{"formula": "Gd2MnFeC4", "sg": "Pm, no. 6", "case": "double counting: fixed, kelvin: 600", "xc": "PBEsol+DMFT at 600 K with a fixed double counting, paramagnetic", "DMFT-calculated electronic gap of the paramagnet [eV]": 0.0, "long-time μ_loc (DMFT) [μB]": 1.8, "instantaneous local moment (DFT+DMFT) [μB]": 2.56}
{"formula": "CoBO3", "sg": "R-3c, no. 167", "xc": "r²SCAN+U", "transport spin polarization for the optimal current direction [%]": 0.0, "max. AM spin splitting [eV]": 0.00, "average AM spin splitting [eV]": 0.000}
{"formula": "K2CoH5", "sg": "I4mm", "xc": "r²SCAN", "V/N [Å³/atom]": 15.3}
{"formula": "K2MnPdF6", "sg": "Fm-3m, no. 225", "xc": "r²SCAN+U", "magnetic moment per atom [μB/atom]": 0.30}
{"formula": "RbMo2F7", "sg": "Fm-3m, no. 225", "case": "element: Mo", "xc": "r²SCAN+U (U by linear response)", "r2SCAN+U band gap (own U, no V) [eV]": 2.22}
{"formula": "B2 ScCu", "sg": "Pm-3m", "experiment": "volume 17.26 Å³/atom (diffraction)", "xc": "PBE", "V/N [Å³/atom]": 17.3}
{"formula": "Re2Os2IrAl5", "sg": "P4mm, no. 99", "xc": "r²SCAN", "magnetic moment per atom [μB/atom]": 0.00}
{"formula": "anatase TiO2", "sg": "I4_1/amd, no. 141", "experiment": "formation enthalpy -939.7 kJ/mol (anatase, 298 K)", "xc": "r²SCAN", "E_form [eV per atom]": -3.33}